BaMnAsF (P4/nmm) | r2SCAN meta-GGA | energy above hull 0.0 meV/atom | cohesive energy 4.48 eV/atom | density 5.44 g/cm³
ZnInGaSe4(001) slab (I-4), outermost layer half a plane of In, subsurface 2 Se, from the bulk band edges | HSE06 hybrid DFT | electron affinity 3.79 eV
RbFe2I8 (C2/m) | HSE06 hybrid DFT | theoretical layer band gap 1.36 eV
scheelite-type strontium molybdate(VI) (I41/a), (112) face, outermost layer O, subsurface O, from the bulk band edges | HSE06 hybrid DFT | electron affinity 3.09 eV
rhodium(III) fluoride (R-3c), Cl atom occupying a F lattice site (Cl_{F}), Δμ at the growth limit of lowest defect ΔHf | r2SCAN with HSE06 band edges | formation energy with Fermi level at valence band top (charge +1) 0.63 eV | formation energy with Fermi level at valence band top (charge 0) 0.70 eV
monoclinic zirconium(IV) molybdate (C2/c) | r2SCAN meta-GGA | energy above hull 0.0 meV/atom | cohesive energy 6.14 eV/atom | density 4.75 g/cm³; vs observed: density = 4.771 g/cm³ (monoclinic, powder, X-ray density, X-ray diffraction)
Ta4Nb5In(001) slab (P4/mmm), outermost layer In, subsurface Nb | r2SCAN meta-GGA | work function 3.76 eV
Ca3HfZr2N6 (C2/m), C atom occupying a N lattice site (C_{N}), most favourable growth environment for this defect, position 4i, (x, y, z) = (0.17, 0, 0.06) | r2SCAN with HSE06 band edges (remark: further charges may be stable) | formation energy with Fermi level in mid gap 1.81 eV
cadmium diphosphide (I4122), C atom occupying a P lattice site (C_{P}) | r2SCAN with HSE06 band edges (remark: further charges may be stable) | transition level above valence band (+1/-1) 0.45 eV | transition level below conduction band (+1/-1) 0.92 eV
Sr6Co(CN2)2N3 (P21212), (110) surface, ending in 2 Sr over N, from the bulk band edges | r2SCAN meta-GGA (remark: The ionisation energy lies outside the usual range, so it may be wrong) | ionization energy 2.92 eV
CuSc0.233Ga0.767O2 (R-3m), random alloy | r2SCAN meta-GGA | volume 11.3 Å³/atom
BaPd2S4 (P21/m), H at an interstitial site (H_{i}), Δμ at the growth limit of lowest defect ΔHf | r2SCAN with HSE06 band edges (remark: further charges may be stable) | formation energy with Fermi level at valence band top (charge +1) 0.21 eV | formation energy with Fermi level at valence band top (charge 0) 1.50 eV | formation energy with Fermi level at valence band top (charge -1) 2.75 eV
barium fluorogermanate(10-10) slab (R-3), outermost layer F, subsurface F and F | r2SCAN meta-GGA | outer atoms move out from slab middle (F) -0.06 Å
potassium hexafluoroarsenate(V) (R-3m), (11-20) face, outermost layer 2 F, subsurface KAsF2 | r2SCAN meta-GGA | surface energy 0.12 J/m2
lanthanum fluoroselenide(0001) slab (P63/mmc), outermost layer half a plane of Se, subsurface LaF | r2SCAN meta-GGA | outer atoms move out from slab middle (Se) -0.25 Å
barium hypomanganate(0001) slab (R-3m), outermost layer Ba, subsurface 3 O | r2SCAN+U | outer atoms move out from slab middle (Ba) -0.14 Å
Ba4Ga4SnSe12(001) slab (P-421c), outermost layer 2 Se, subsurface 2 Se, from the bulk band edges | HSE06 hybrid DFT | electron affinity 3.83 eV
Ti5TaC4(001) slab (C2/m), outermost layer Ti, subsurface Ti and C | r2SCAN meta-GGA | work function 3.40 eV
Ag6W3O8(TeO3)4 (C2/c), interstitial H, in equilibrium with the phases into which the crystal would decompose | r2SCAN with HSE06 band edges | formation energy with Fermi level in mid gap 0.77 eV
titanous chloride(001) slab (C2/c), outermost layer 3 Cl, subsurface 2 Ti, pattern: 2 of 2 that end so | r2SCAN+U+rVV10 | outer atoms move out from slab middle (Cl) 0.01 Å
c-diindium trioxide, Zn atom occupying an In lattice site complexed with a W atom occupying an In lattice site (Zn_{In}–W_{In}) | HSE06 hybrid DFT | net spin moment (charge +2) 0 μB
tysonite-type bismuth(III) fluoride | r2SCAN meta-GGA | volume 12.8 Å³/atom; vs observed: BiF3 (Fm-3m): volume = 12.10 Å³/atom (295 K, diffraction)
Sb16Se21S3(1-11) slab (P-1), outermost layer 4 Se, subsurface 3 Se, from the bulk band edges | r2SCAN+rVV10 | electron affinity 4.63 eV
NbS0.75Se2.25 (P21/m), chemically disordered alloy | r2SCAN+rVV10 | energy of formation -0.84 eV/atom
Co0.5Mg0.5F2 (P42/mnm), random alloy | HSE06 hybrid DFT | theoretical band gap 5.04 eV
hexagonal lanthanum sesquioxide, native O interstitial complexed with an Y atom occupying a La lattice site (O_{i}–Y_{La}) | HSE06 hybrid DFT | binding energy (positive if they attract) (Fermi level at mid-gap) 0.22 eV | binding energy (positive if they attract) (between neutral defects) 0.24 eV
TlTmS2 (R-3m), (10-14) surface, ending in S over TlTm | r2SCAN+rVV10 (remark: 4f levels left out) | tensile surface stress averaged over directions 0.5 N/m
Ca2PtSnO6 (P21/c), Ca-on-Pt antisite (Ca_{Pt}) | HSE06 hybrid DFT (remark: further charges may be stable) | transition level above valence band (-1/-2) 0.50 eV | transition level below conduction band (-1/-2) 2.25 eV
indium orthovanadate-V, N atom occupying an O lattice site (N_{O}), at (x, y, z) = (0.25, 0.12, 0.61), Wyckoff 4g | HSE06 hybrid DFT | transition level above valence band (+3/+2) 0.86 eV | transition level below conduction band (+3/+2) 2.18 eV | transition level above valence band (+2/+1) 1.70 eV | transition level below conduction band (+2/+1) 1.34 eV | transition level above valence band (+1/-1) 1.84 eV | transition level below conduction band (+1/-1) 1.20 eV
BaV6O11 (Cmcm) | r2SCAN+U | net moment 0.56 μB/atom
Ti5Ge(110) slab (Cmmm), outermost layer half a plane of Ge, subsurface Ti | r2SCAN meta-GGA | moment within spheres of topmost atoms (Ti) 0.88 μB
LuPd2Si2 (I4/mmm), (101) surface, ending in Lu over Pd | r2SCAN meta-GGA | work function 2.85 eV